Computed values

* Mg1 O2 Zn1 (P$\bar{4}$m2), (100) in-plane biaxial strain of +2%, no out-of-plane cell relaxation: PBE0@PBE computed band gap 4.3 eV; vs expt.: Mg1 O2 Zn1 (alloy, P63mc): band gap 4.5 eV (film)
* pyrite iron disulfide (Pa$\bar{3}$), pressurized to 5 GPa: HSE computed band gap 1.8 eV
* w-boron nitride, -2.4% (10$\bar{1}$0) biaxial strain: HSE06@PBE computed band gap 6.5 eV; vs expt.: unstrained BN (hexagonal, P63/mmc): band gap 5.96 eV (indirect)
* rutile zinc fluoride (P4$_{2}$/mnm), pressurized to 6 GPa: HSE06@PBE computed band gap 6.2 eV; vs expt.: ZnF2 (P42/mnm) at ambient pressure: band gap 7.0 eV
* In1 N3 Y2 (P$\bar{3}$m1), constrained to the Sc$_{2}$InN$_{3}$ lattice: GW (G₀W₀@PBE) computed band gap 1.7 eV
* ZnO (F-43m), +1% biaxial strain in the (001) plane: PBE0@PBE computed band gap 3.1 eV; vs expt.: unstrained ZnO (zinc blende, F-43m): band gap 3.27 eV
* B1 scandium antimonide, pressurized to 1.5 GPa: BLYP computed band gap 0.0 eV
* Mg1 O2 Sr1 (P4/mmm): GGA-PBE computed band gap 1.9 eV
* Au1 O2 Sc1 (P6$_{3}$/mmc): GW (G₀W₀@PBE) computed band gap 2.8 eV
* Ga1 N2 Sc1 (P3m1): GW (G₀W₀@PBE) computed band gap 3.4 eV
* wurtzite germanium carbide, pressurized to 4.5 GPa: HSE computed band gap 3.3 eV
* Si1 W1 (Pm$\bar{3}$m): revPBE computed band gap 0.0 eV
* silver indium sulfide (R$\bar{3}$m), constrained to the NaInS$_{2}$ lattice: HSE computed band gap 1.0 eV; vs expt.: unstrained AgInS2 (chalcopyrite, I-42d): band gap 1.9 eV (direct, at unspecified low temperature, electroreflectance)
* InAlN2 (P3m1): GGA-PBEsol computed band gap 0.6 eV; vs expt.: Al0.5In0.5N (alloy, wurtzite, P63mc): optical gap 2.56 eV (film, sputtered on sapphire, degenerate n-type 10^20-10^21 cm-3, Burstein-Moss shifted)
* rock-salt lithium chloride (Fm$\bar{3}$m), +3% (110) biaxial strain: GGA-PBEsol computed band gap 6.0 eV; vs expt.: unstrained LiCl (rock-salt, Fm-3m): band gap 9.5 eV (approximate)
* YLuCo6B4 (P6/mmm): GGA-PBEsol computed band gap 0.0 eV
* O3-NaScO$_{2}$, pressurized to 8 GPa: HSEsol computed band gap 5.8 eV
* BeSO4 (I-4), -1.2% biaxial strain in the (001) plane: HSE06@PBE computed band gap 9.1 eV
* Nb$_{2}$AlC MAX phase, +2.4% uniaxial strain parallel to [0001]: GGA-PBEsol computed band gap 0.0 eV; vs expt.: unstrained Nb2AlC (P63/mmc): band gap 0 eV (a metal, no gap)
* hexagonal close-packed lutetium, +2% uniaxial strain parallel to [0001]: PBE+SOC computed band gap 0.0 eV; vs expt.: unstrained Lu (P63/mmc): band gap 0 eV (a metal, no gap)
* B4 N3 P1 (P$\bar{4}$3m): LDA computed band gap 1.7 eV
* lithium nitrate (R$\bar{3}$c), (0001) in-plane biaxial strain of +2.4%, no out-of-plane cell relaxation: LDA computed band gap 3.0 eV
* In1 N3 Sc2 (I4/mmm), +2.4% uniaxial strain parallel to [001]: GGA-PBE computed band gap 0.5 eV
* 3C-silicon carbide, -1.6% uniaxial strain parallel to [110]: GW (G₀W₀@PBE) computed band gap 2.1 eV; vs expt.: unstrained SiC (3C, F-43m): band gap 2.3 eV (indirect)
* Li2 O2 Pd1 (Immm): GGA-PBEsol computed band gap 1.2 eV
* Ge1 Si2 Sn1 (Pmm2), +2.25% (001) biaxial strain: PW91 computed band gap 0.0 eV
* cubic barium chloride: LDA computed band gap 5.3 eV
* B1 calcium sulfide: GW (G₀W₀@LDA) computed band gap 4.1 eV; vs expt.: band gap 4.43 eV (NaCl structure, 2 K, indirect, X-Gamma)
* La1 Rb1 S2 (R$\bar{3}$m): GGA-PBEsol computed band gap 2.5 eV; vs expt.: La1 Rb1 S2 (R-3m): optical gap 3.84 eV (at room temperature, from photoluminescence excitation spectra, on an Eu-doped single crystal)
* cadmium cyanamide (R$\bar{3}$m), pressurized to 20 GPa: rev-vdW-DF2 computed band gap 2.1 eV
* Al3 Lu1 (Pm$\bar{3}$m), constrained to the ScAl$_{3}$ lattice: optB88-vdW computed band gap 0.0 eV; vs expt.: unstrained Al3 Lu1 (Pm-3m): band gap 0 eV (a metal, no gap)
* In1 N2 Sc1 (P$\bar{4}$m2): GW (G₀W₀@PBEsol) computed band gap 2.1 eV